Calculations on Au2Na [Fd-3m] (-1.5% uniaxial strain along [110]) with DFT-PBE yield a density of states within about 0.2 eV of the Fermi level of 0.246 states/eV per atom, an energy relative to the unstrained cell of 1.359 meV/atom and a uniaxial stress, positive in tension of -1.368 GPa. With MACE-MPA-0+D3(BJ) (machine-learned potential), we obtain for Ge3Si3N8 [C2] a volume of 10.5 Å³ per atom. Calculations on rhombohedral MgZnO₂ [R3m] with DFT-r2SCAN yield a lattice constant a of 3.228 Å, a lattice constant c of 15.71 Å, a density of 4.277 g/cm³ and a mean distance to the nearest neighbour of 1.967 Å. With DFT-r2SCAN, we obtain for rhombohedral YIn₂GaO₆ [R3] a formation energy of -2.36 eV per atom. Calculations on nitratine (NaNO₃) with PBE+D3 yield a volume of 12.4 Å³ per atom. Experimentally, it has a volume of 12.50 Å³/atom (diffraction). Calculations on trigonal W₂Se₃Te [P3m1] (P = 2 GPa) with mBJ yield a hole mass (harmonic mean over directions) of 0.899 m_e. Calculations on orthorhombic Ag₂CuAl₂ [Immm] (ε_biax = +1% in the (001) plane) with DFT-PBE yield a volume of 16.1 Å³ per atom. With MACE-MPA-0 (machine-learned potential), we obtain for cubic Si₄GeC₃ [P4̄3m] (uniaxially strained by -1% along [111]) an energy relative to the unstrained cell of 1.019 meV/atom and a uniaxial stress, positive in tension of -2.543 GPa. With DFT-PBEsol, we obtain for Ti2CoCu [P4/mmm] (+1% biaxial strain in the (100) plane) a lattice constant c of 6.286 Å, a density of 6.789 g/cm³, a mean distance to the nearest neighbour of 2.568 Å, a shortest distance from Cu to its first shell of neighbours of 2.642 Å, a longest distance from Cu to its first shell of neighbours of 3.143 Å and a strain normal to the (100) plane of -1.580 %. Calculations on orthorhombic KRbAu₂O₄ [Amm2] with MACE-MPA-0+D3(BJ) (machine-learned potential) (remark: doubtful: it relaxed to a cell whose proportions differ from the given one's by over 8%) yield a bulk modulus of 33 GPa. Calculations on tetragonal Fe₈Co₇Ni [P4/mmm] (P = 3 GPa) with MACE-MPA-0 (machine-learned potential) yield a volume of 11.5 Å³ per atom. Calculations on C49 TiSi₂ [Cmcm] with revPBE yield a calculated band gap of 0.00 eV. In experiments on it, the band gap is 0 eV (C49, metallic, no gap). With PET-OMat-S (machine-learned potential), we obtain for monoclinic HfTi₃O₈ [C2/m] (ε_biax = +2.4% in the (001) plane) a volume of 11.4 Å³ per atom. Calculations on Ta6GeSi [Pm-3] (+2% biaxial strain in the (001) plane) with DFT-PBEsol yield a density of states within about 0.2 eV of the Fermi level of 1.019 states/eV per atom, an energy relative to the unstrained cell of 15.16 meV/atom and a mean in-plane stress, positive in tension of 7.375 GPa. Calculations on trigonal SnPt₂Se₆ [P3̄m1] (ε_biax = +3% in the (0001) plane) with rev-vdW-DF2 yield a density of states within about 0.2 eV of the Fermi level of 0.232 states/eV per atom, an energy relative to the unstrained cell of 16.88 meV/atom and a mean in-plane stress, positive in tension of 3.915 GPa. With vdW-DF-cx, we obtain for hexagonal MoVS₄ [P6̄m2] (P = 2 GPa) a net magnetic moment of 0.11 μB per atom. With GFN1-xTB (tight binding), we obtain for 4H-SiC (uniaxially strained by +2% along [0001]) a calculated smallest direct gap of 3.067 eV. As measured, unstrained SiC (cubic, F-43m) has a smallest direct gap of 6.0 eV (300 K). Calculations on hexagonal TiO₂ [P6₂22] with rigid-ion Morse (force field) yield an energy relative to the P3121 structure of -0.01 meV/atom. With HSE06@PBE, we obtain for NaInCl4 [R-3m] a calculated smallest direct gap of 3.642 eV. Calculations on 3R-MoS2 [R3m] with PBE+D3(BJ) yield a density of 5.147 g/cm³, a mean distance to the nearest neighbour of 2.400 Å, a lattice constant a of 3.153 Å, a lattice constant c of 17.99 Å and a mean distance from the Mo site to its 6 nearest neighbours of 2.400 Å. In experiments on it, the density is 5.0098 g/cm³ (3R, single crystal) and a = 3.16, c = 18.45 Å (rhombohedral). With DFT-PBE, we obtain for antiperovskite Co₃GaN (keeping the Cr₃GaN lattice) a net magnetic moment of 0.55 μB per atom. Calculations on orthorhombic Mn₂NiCo [Pmm2] with DFT-PBE yield a density of states within about 0.2 eV of the Fermi level of 1.356 states/eV per atom, a mean Fermi velocity of 2.173 10⁵ m/s, a spin polarisation near the Fermi level of 3.31 % and a largest spin moment on one atom of 0.526 μB. Calculations on tetragonal CdHgI₄ [P4̄m2] (ε_biax = -2.25% in the (001) plane) with PBE+D3 (remark: without LO-TO splitting) yield a highest zone-center phonon frequency of 171 cm⁻¹. Calculations on tetragonal Ba₂ZnN₂ [I4/mmm] with DFT-r2SCAN (remark: doubtful) yield a hole mass (harmonic mean over directions) of 0.687 m_e.